Cu3V2F12·12H2O (P-1): calculated and measured properties

Volume
- calculated, r2SCAN+U: 8.53 Å³/atom
- experiment: 8.74 Å³/atom (293 K, diffraction)